First-principles data

r2SCAN run on V5YNa2O15 (Cmmm) finished: net spin moment = 0.0 μB per atom
PBEsol run on AlInCO (P63mc) finished: frequency of the lowest Γ-point optical mode (negative values denote imaginary frequencies) = 75.81 1/cm
PBE run on Bi2InTl (P4/mmm) finished: bulk elastic modulus = 38 GPa
mBJ run on Al3InN4 (Cm), +1.5% uniaxial strain along [010] (remark: doubtful) finished: directional harmonic mean hole mass ⟨1/mh*⟩⁻¹ = 1.716 m_e
PBEsol run on Ta2SiN (P4/mmm) finished: volume per atom = 14 Å3/atom
PET-OMAD-S (machine-learned potential) run on Nb2TiRe (P2/m), -2.4% biaxial strain in the (001) plane (remark: without LO-TO splitting) finished: top zone-centre optical mode = 246 1/cm
MACE-MPA-0 (machine-learned potential) run on CdHg4S5 (I-4m2) finished: bulk elastic modulus = 49 GPa
r2SCAN run on GaInAs2N4 (P3m1) finished: density of states within about 0.2 eV of the Fermi energy = 0.113 states/eV per atom
PBE+D3(BJ) run on As4S3Te3 (R3m) finished: volume per atom = 23 Å3/atom
HSE06 run on SnGeSb4Te8, isolated sheet, +2% biaxial strain in its plane finished: calculated smallest direct gap = 0.956 eV
PBEsol run on RuNiSi4 (R-3m), at 4.5 GPa finished: relative change in volume ΔV/V0 = -2.547 %
PBE run on NiCo3Fe4 (I4/mmm) (remark: without LO-TO splitting) finished: top zone-centre optical mode = 277 1/cm
PBE run on CdMg4S4Te (R3m) finished: calculated bandgap energy = 0.6 eV
LDA run on Sn7Si (P3m1), +1.5% biaxial strain in the (0001) plane, other dimensions held finished: calculated bandgap energy = 0.0 eV
GFN1-xTB (tight binding) run on In2PAs (R-3m) finished: volume per atom = 20 Å3/atom
MS2 run on CuGaSeTe (I212121) finished: calculated smallest direct gap = 0.469 eV [experimental value: CuGaSeTe (I-42d): band gap = 1.5 eV (film, optical transmittance and reflectance)]